| Formula | Symmetry | System | Functional | Remark | Result | experimental value |
|---|---|---|---|---|---|---|
| wurtz-stannite AgCd₂GaS₄ | - | - | PBEsol | - | calculated smallest direct gap 0.978 eV | optical gap 2.15 eV (orthorhombic, 300 K) |
| C16H30Si2 | P-1 | at 1.5 GPa | rVV10 | doubtful: the cell isn't fully relaxed | calculated band gap 3.4 eV | - |
| GeIrNb | P-42m | - | r²SCAN+D3(BJ) | - | volume 18 Å³ per atom | GeIrNb (Pnma): volume 15.52 Å³/atom (diffraction) |
| Ag₆BiPd₃Sn₂ | P3m1 | - | HSE06 | - | volume 19 Å³ per atom | - |